ordered Cd0.5Zn0.5S in P3m1, +1% biaxial strain in the (0001) plane, other dimensions held
functional: WC
computed lowest direct bandgap: 1.208 eV

Al9 Cu2 Ni2 Ti2 in P3m1, +1.12% shear strain between [0001] and [11-20]
functional: PET-OMat-S (machine-learned potential)
energy difference ΔE with respect to the unstrained lattice: 0.321 meV per atom
shearing stress (τ): 0.622 GPa

Al1 Fe1 O6 Y2 in Fm-3m
functional: PET-OMat-S (machine-learned potential)
remark: without LO-TO splitting
top zone-centre optical mode: 905 cm-1

ordered Mg0.5Zn0.5O in P4/mmm, -1.5% biaxial strain in the (001) plane
functional: GW (G0W0 from PBE)
computed lowest direct bandgap: 4.557 eV
observed: Mg0.5Zn0.5O (alloy, P63mc): band gap = 4.5 eV (film)

C5 Si3 Ti2 in P3m1, at 20 GPa
functional: PBEsol
lowest optical phonon frequency at Γ (imaginary shown as negative): 64.34 cm-1

Ba1 O6 Pb1 Sn1 Ti1 in P42/mmc
functional: PBE
mean atomic volume: 13.5 Å^3/atom

CsKCl2 in Cmcm
functional: PET-OMat-S (machine-learned potential)
formation enthalpy: -2.06 eV/atom

Mo3 S8 Ta1 in Imm2, +1% uniaxial strain along [001]
functional: GFN1-xTB (tight binding)
mean atomic volume: 17.5 Å^3/atom

ZrNbGe2 in Immm
functional: PBE
formation enthalpy: -0.42 eV/atom

ordered Ba0.5Ca0.5TiO3 in Fm-3m
functional: PBE
isotropic Poisson ratio (VRH): 0.239
polycrystalline P-wave velocity: 7.936 km s⁻¹
S-wave velocity of the polycrystalline material: 4.645 km s⁻¹
Debye temperature derived from elastic moduli: 661.4 K

Mo3 S4 Te2, ultrathin sheet
functional: PBEsol
remark: doubtful
VBM depth below vacuum: 4.90 eV

ordered TiGe0.25Si0.75 in R3
functional: PET-OMat-S (machine-learned potential)
formation enthalpy: -0.52 eV/atom

Co5 Ge6 Hf1 Ni1 in Cmm2, +2.25% uniaxial strain along [100], other dimensions held
functional: SevenNet-l3i5 (machine-learned potential)
energy difference ΔE with respect to the unstrained lattice: 4.477 meV per atom
longitudinal stress in uniaxial tension (+) or compression (−): 4.700 GPa

ordered Ga0.5Al0.5As in Cm, +1.6% uniaxial strain along [100]
functional: HSE06@PBE
computed lowest direct bandgap: 1.758 eV

L12 PdCo3
functional: r2SCAN
density of electronic states g(E) within roughly 0.2 eV on either side of the Fermi level: 0.751 states/eV per atom
mean Fermi speed: 3.630 10⁵ m/s
spin polarization near the Fermi level: -63.26 %
largest atomic spin magnetic moment: 2.039 Bohr magnetons

Ga1 N3 Sc2 in Immm
functional: r2SCAN
mean atomic volume: 10.9 Å^3/atom

NbZrSi4 in F222, at 2.5 GPa
functional: MACE-MPA-0 (machine-learned potential)
mean atomic volume: 15.4 Å^3/atom

InGa3S4 in P3m1, +3% uniaxial strain along [1-100]
functional: HSE06@PBE
computed lowest direct bandgap: 1.728 eV

Pb1 Si2 in I4/mmm
functional: PBEsol
mean atomic volume: 20.5 Å^3/atom

GeSi5N8 in Pm, -2.4% biaxial strain in the (001) plane
functional: MACE-MPA-0+D3(BJ) (machine-learned potential)
mean atomic volume: 10.4 Å^3/atom

Ag1 Al1 O1 Se1 in Pmm2, at 2 GPa
functional: PBE+D3(BJ)
mean atomic volume: 20.6 Å^3/atom

La3 O6 Sc1 in R-3, -0.5% biaxial strain in the (11-20) plane
functional: PBE
energy difference ΔE with respect to the unstrained lattice: 0.535 meV per atom
mean in-plane normal stress in the tension-positive convention: -0.947 GPa

Co1 Ni1 Pd2 Si2 Sn2 in Pm
functional: MACE-MPA-0 (machine-learned potential)
lowest optical phonon frequency at Γ (imaginary shown as negative): 71.23 cm-1

Mn2 O1 Se1 in P-4m2, -2% biaxial strain in the (001) plane
functional: PBEsol
(001) out-of-plane strain: 2.923 %